DFT results

TaCo<sub>2</sub> (Fd-3m), uniaxial strain ε = -3% along [111]
functional: SevenNet-l3i5 (machine-learned potential)
volume per atom: 12.6 Å3/atom
expt.: unstrained TaCo2 (Fd-3m): volume = 12.59 Å³/atom (diffraction)